Simulation summary

GGA-PBEsol run on ordered Sc0.75Al0.25N (Cmmm) (remark: without LO-TO splitting) finished: highest zone-center phonon frequency = 692 cm⁻¹
GGA-PBEsol run on Ag2CdGeS2Te2 (Fmm2) (remark: without LO-TO splitting) finished: highest zone-center phonon frequency = 313 cm⁻¹
GGA-PBEsol run on Au2SiS3 (Cmc21) finished: static dielectric constant = 7.9
r2SCAN+D4 run on AsOCl (P4/nmm), on the lattice of SbOCl finished: calculated smallest direct gap = 1.713 eV
r²SCAN run on Ta6IrPd (I4/mmm) finished: volume = 17.1 Å³ per atom
WC run on Y-Pd compound YPd (Cmcm), -1.2% uniaxial strain along [010] finished: density of states within about 0.2 eV of the Fermi level = 0.671 states/eV per atom, mean Fermi velocity = 4.765 10⁵ m/s
GGA-PBEsol run on Mg3BeS4 (R-3m) finished: bulk modulus = 85 GPa
rVV10 run on GaAl3N3P (P3m1) finished: formation energy = -0.90 eV per atom
GGA-PBEsol run on scandium tin telluride (ScSnTe) (P4/nmm), -0.5% biaxial strain in the (001) plane finished: strain normal to the (001) plane = 0.305 %
rev-vdW-DF2 run on ordered ZrS0.5SeTe0.5 (Cm) finished: density of states within about 0.2 eV of the Fermi level = 0.120 states/eV per atom
DD-PBE0 run on lithium tantalum oxide (Li3TaO4) (C2/m), -1% biaxial strain in the (001) plane finished: calculated band gap = 4.67 eV [lab value: unstrained Li3TaO4 (alloy, Fm-3m): band gap 4.65 eV]
PET-MAD-S 1.6 (machine-learned potential) run on ordered IrBiSe0.5S0.5 (P21) finished: volume = 20.6 Å³ per atom
r²SCAN run on Lu2Ge2O7 (Fd-3m), on the lattice of Lu2Si2O7 (remark: without LO-TO splitting) finished: highest zone-center phonon frequency = 897 cm⁻¹
r²SCAN run on Cu3Ge (Pm-3m) finished: lattice constant a = 3.673 Å, density = 8.819 g/cm³, mean distance to the nearest neighbour = 2.598 Å
HSE run on Fr3CsBr4Cl4 (Amm2) finished: formation energy = -1.42 eV per atom
PET-MAD-S 1.6 (machine-learned potential) run on Mg-Cu-Sn compound Mg2CuSn (F-43m) finished: volume = 18.9 Å³ per atom
r²SCAN run on Mg-Ag-Cu compound MgAg2Cu (I4/mmm), +2.4% biaxial strain in the (110) plane, other dimensions held finished: calculated band gap = 0.00 eV
r²SCAN run on Zr-Rh compound ZrRh2 (P63/mmc), on the lattice of NbRh2 finished: resistivity times mean free path, ρλ (along c) = 9.842 10⁻¹⁶ Ω m²
MACE-MPA-0 (machine-learned potential) run on gamma-Si3N4, +2% biaxial strain in the (111) plane finished: volume = 8.8 Å³ per atom [lab value: unstrained Si3N4 (P63/m): volume 10.40 Å³/atom (295 K, diffraction)]
SevenNet-0 (machine-learned potential) run on Ba-Zn-Al-Sn compound BaZn2AlSn (I4mm) (remark: doubtful: it relaxed to a cell whose proportions differ from the given one's by over 8%) finished: lowest optical phonon at the zone centre (negative if imaginary) = 41.34 cm⁻¹
PET-OMat-S (machine-learned potential) run on W3N (P6322) finished: formation energy = -0.06 eV per atom
HSE run on indium phosphide (InP), -2.25% biaxial strain in the (110) plane finished: calculated band gap = 1.43 eV [lab value: unstrained InP (cubic (-43m), F-43m): band gap 1.35 eV]
TPSS run on MoP (P-6m2), +4.5% shear strain between [0001] and [11-20] finished: calculated band gap = 0.00 eV [lab value: unstrained MoP (P-6m2): band gap 0 eV (a metal, no gap)]
PET-MAD-S 1.6 (machine-learned potential) run on InAl2PAs2 (I-4m2) finished: volume = 23.8 Å³ per atom